Calculations on an atomically thin sheet of MoSSe (No. 8) (1 layer thick) with r²SCAN+rVV10 yield a calculated E_gap of 1.65 eV. Experiment gives MoSSe (Janus 1H monolayer, P3m1) an optical gap of 1.75 eV (monolayer, 77 K, photoluminescence).

With RPBE, we obtain for Ga substituting for Si (site 1 of 4) in TiNbSi4 (Pmma) (12.5% Ga) (remark: doubtful: the average over energy may be far from the value at the Fermi level itself, and can even change the other way) a DOS within ~0.4 eV of E_F of 0.315 states/eV per atom.

With DFT (PBEsol), we obtain for a (111)-oriented slab of ZnLi (about 14 Å thick, with palladium in place of the outermost lithium) a work function of 4.71 eV.

Calculations on LiGeTaO₅ (No. 15) with PBE0@PBE yield a calculated largest energy gap near the Fermi level of 6.495 eV and a calculated highest occupied to lowest unoccupied eigenvalue gap of 6.495 eV.

With GLLB-SC, we obtain for Sn₂Ge₂SSe₃ (No. 6) a m_h* (harmonic average over directions) of 0.280 mₑ.

Calculations on ZnHgTe₂ (No. 115) with PET-OMat-S (machine-learned potential) yield an elastic tensor component C44 of 24.51 GPa, a ν_VRH of 0.300, a longitudinal sound velocity v_l (polycrystalline) of 3.023 km/s, an isotropic aggregate V_S of 1.616 km/s and a θ_D from the mean sound velocity of 167.4 K.

With DFT (PBE), we obtain for InZnScO₄ (No. 160) a m_e* of 0.26 mₑ.

Calculations on substitutional As on the S site (As_S) in B4 magnesium sulfide (2.78% As doping) with r2SCAN meta-GGA yield a total magnetization of the cell of 1.004 μ_B and a largest local spin magnetic moment μ_spin of 0.327 μ_B.